DFT results

compound; space group; case; method; remark; result; experiment
tetragonal NbHf2Ge (110) surface; P4/mmm; 9.8 Å film; r²SCAN; -; electron work function 4.30 eV; -
tetragonal Cu2MgF8; I422; Au dopant on a Cu site, 1 in 8; HSE; -; "unit cell dimension a 5.272 Å; length of lattice vector c 9.595 Å; average distance from the impurity site to the 4 nearest atoms 1.924 Å; atomic volume change ΔΩ/Ω0 2.451 %"; -
monoclinic TaHf3S2Te3Se3; Pm; -; LDA; doubtful: it includes the strain energy of another functional's geometry; E_form -1.06 eV atom⁻¹; -
hexagonal AuKCl2 (11-20) surface; P6_3/mmc; 12.4 Å film; WC; doubtful: it includes the strain energy of another functional's geometry; surface energy 0.13 J/m^2; -
cubic RuMgBa2O6; Fm-3m; Sn dopant on a Mg site, 1 in 4; GGA-PBEsol; not the ground state; substitution energy E_sub 1.58 eV; -
B20 NiSi; P213; (001) surface, 8.9 Å film; BLYP; -; electron work function 4.21 eV; NiSi (Pnma): work function = 4.84 eV (approximate value)
trigonal CuAg8 (0001) surface; P-31m; 13.9 Å film; BEEF-vdW; -; electron work function 4.57 eV; -
orthorhombic TeO2; Pmc2_1; -; mTASK; -; 50th-percentile optical transition energy 8.046 eV; -
YNbIr2Sb2; Pmn21; (010) surface, 9.0 Å film; revTPSS; -; electron affinity (EA) 3.32 eV; -
monoclinic BiY6Se5 (010) surface; C2/m; 6.1 Å film; HSE; -; electron work function 2.68 eV; -
triclinic ordered Ge2Sb2S2.5Te2.5; P1; Se dopant on a S site (site 4 of 5), 1 in 10; HSE; doubtful: the k-points may have missed a band edge, or a crossing of bands; calculated gap between the highest occupied and lowest unoccupied levels 0.073 eV; -
tetragonal Zn4Au5Ge (101) surface; P4/mmm; 12.5 Å film; r²SCAN; -; electron work function 4.50 eV; -
tetragonal Zn8Hf (110) surface; I4/mmm; 11.7 Å film; SCAN+rVV10; -; calculated E_gap 0.00 eV; -
V6WGe; Pm-3; neutral W vacancy, 32-atom cell; HSE; -; density of electronic states g(E) within roughly 0.4 eV on either side of the Fermi level 0.715 states/eV per atom; -
orthorhombic CsHO (100) surface; Pnma; 8.8 Å film; HISS+SOC; -; calculated minimum direct energy gap 4.662 eV; -
tetragonal ordered In0.5Ga0.25Al0.25Sb; P-4m2; Zn dopant on a Ga site, 1 in 4; r²SCAN; -; "calculated widest gap in the density of states around EF 0.393 eV; calculated gap between the highest occupied and lowest unoccupied levels 0.000 eV"; -
monoclinic Au2Ca3Sr4 (010) surface; C2/m; 4.1 Å film; r²SCAN; doubtful; density of electronic states g(E) within roughly 0.2 eV on either side of the Fermi level 0.541 states/eV per atom; -
monoclinic VKS2O8; C2/m; neutral vanadium self-interstitial, 36-atom cell; LDA+U; -; "total spin moment per cell 11 Bohr magnetons; max. atomic spin moment ms 2.761 Bohr magnetons"; -
BaCu2Si; R-3m; neutral Si-on-Cu antisite, 32-atom cell; GAM; -; density of electronic states g(E) within roughly 0.4 eV on either side of the Fermi level 0.413 states/eV per atom; -
monoclinic ordered ScBiSe2Te0.5S0.5; C2/m; -; LDA; doubtful: it includes the strain energy of another functional's geometry; energy of mixing ΔE_mix (reference states: Bi4Se4TeS and Sc4Se4TeS, both in space group C2/m) 28.45 meV/atom; -
monoclinic SnCd3Pb4Se8; Pm; -; vdW-DF-cx; -; "calculated widest gap in the density of states around EF 0.225 eV; calculated gap between the highest occupied and lowest unoccupied levels 0.225 eV"; -
orthorhombic ordered Cd0.5Zn0.5S (110) surface; Pmc2_1; 3.4 Å film; HSE; -; calculated E_gap 3.38 eV; -
A-type La2O3; -; Eu dopant on a La site, 1 in 18; HSE; doubtful; calculated widest gap in the density of states around EF 3.359 eV; undoped La2O3 (P-3m1): band gap = 6.0 eV (indirect, approximate)
cubic SnBaO3; -; -; GGA-PBEsol; -; "arithmetic mean of the Voigt and Reuss shear moduli 96.70 GPa; E_VRH 239.2 GPa; νH 0.237; longitudinal sound speed in the polycrystalline material 6.235 km s⁻¹; transverse sound velocity vt of the polycrystalline aggregate 3.663 km s⁻¹; elastic Debye temperature θD 501.4 K"; shear modulus = 99.9 GPa (cubic, ceramic, 298 K, about 95% dense), Young's modulus = 244 GPa (cubic, ceramic, 298 K, about 95% dense), Poisson's ratio = 0.22 (cubic, ceramic, 298 K, about 95% dense, derived from measured E and G), longitudinal speed of sound = 6373 m/s (cubic, ceramic, ultrasonic pulse-echo), transverse speed of sound = 3.81 km/s (at 95% of the theoretical density, at room temperature, by ultrasonic pulse-echo, on a sintered polycrystal), Debye temperature = 497 K (cubic, single crystal, calorimetric, undoped, flux-grown, specific heat)